First-principles data

With r2SCAN, we obtain for Ba2 S3 in I41md, No. 109 a magnetic moment of 0.00 μ_B/atom.
With r2SCAN, we obtain for FeGa2Ge in P42/mnm a magnetic moment of 0.25 μ_B/atom.
With r²SCAN+U, we obtain for LaCoAlCmO6 in Pm, No. 6 a ρ of 8.69 g/cc and a formation energy with respect to competing phases of 22 meV/atom.
With HSEsol, we obtain for Br2 Cl4 W1 in P-1, No. 2 a calculated direct gap Eg^dir of 2.06 eV, a ρ of 3.93 g/cc and a formation energy with respect to competing phases of 2 meV/atom.
Calculations on EuTe (europium monotelluride) in P63/mmc, No. 194 with r²SCAN+U, with Eu²⁺ and U = 5 eV yield a lowest empty 4f level in r2SCAN+U of 9.3 eV and a position of the highest occupied 4f level (r2SCAN+U) of -1.1 eV.
Calculations on Ba2 Bi1 Nd1 O6 in Fm-3m, No. 225 with PBE (remark: 4f moments left out) yield a magnetic moment of 0.00 μ_B/atom.
Calculations on F6 Ga1 K1 Rb2 in R3, No. 146 with r2SCAN yield a calculated energy band gap of 6.80 eV.
With HSE06, we obtain for In2Te3 (indium sesquitelluride) in Pnnm, No. 58 a calculated energy band gap of 1.13 eV. Experimentally, In2Te3 (α, F-43m) has a band gap of 1.2 eV (0 K).
With HSE06, we obtain for Cl6 Mg1 Pb1 Rb2 in Fm-3m, No. 225 a calculated direct gap Eg^dir of 5.13 eV.
With r2SCAN, we obtain for Al1 Au1 V1 in P63/mmc, No. 194 a modulus of elasticity in shear of 64.9 GPa and an elastic modulus of 168 GPa.
With r²SCAN+rVV10, we obtain for MgAl2S4 (magnesium thioaluminate) in R-3m, No. 166 a volume of 20.5 Å³ per atom. When MgAl2S4 (Pnma) is measured, the volume is 19.10 Å³/atom (diffraction).
With r2SCAN, we obtain for Ag2 Ba1 Se4 Sn1 in P2/c, No. 13 a volume of 31.7 Å³ per atom. Measurements on Ag2 Ba1 Se4 Sn1 (I222) find a volume of 27.81 Å³/atom (298 K, diffraction).
With PBE, we obtain for Ru1 Si1 Sm1 in P4/nmm, No. 129 (remark: 4f moments left out) a magnetic moment of 0.00 μ_B/atom. In the lab, it shows a saturation moment per atom of 0.05 μB (magnetization).
Calculations on Fe1 Nb1 O6 Sc1 in P1, No. 1 with r²SCAN+U yield a magnetic moment of 0.00 μ_B/atom.
Calculations on Cs3Cu2Br5 in P21/m with HSE06 yield a calculated direct gap Eg^dir of 3.64 eV.
With r²SCAN+rVV10, we obtain for K1 O4 Tl2 V1 in P21/m, No. 11 an E_f of -1.92 eV per atom.